DFT results

| Formula | Symmetry | Case | Functional | Volume [Å³/atom] | measured |
|---|---|---|---|---|---|
| RhCo7 | P-6m2 | -2.4% biaxial strain in the (11-20) plane | DFT (r2SCAN) | 11.1 | - |
| Ti3Fe2Pd intermetallic | P4/mmm | (001) biaxial strain, ε = +2% | MACE-MPA-0 (machine-learned potential) | 14.0 | - |
| C18H10Br2N2O4 | P21/c | - | r²SCAN+D3(BJ) | 11.0 | volume 11.17 Å³/atom (298 K, diffraction) |
| MgTaCo2 intermetallic | Fm-3m | - | DFT (PBEsol) | 13.2 | - |
| yttrium niobium selenide YNbSe4 | C2/c | - | DFT (r2SCAN) | 24.9 | - |
| tantalum iron phosphide Ta4FeP | P4/mcc | (001) biaxial strain, ε = +2.4% | DFT (r2SCAN) | 16.1 | - |
| sodium lithium manganese sulfide NaLiMnS2 | Cm | - | r²SCAN+rVV10 | 18.6 | - |
| Ta5V3N8 | Amm2 | - | MACE-MPA-0 (machine-learned potential) | 9.9 | - |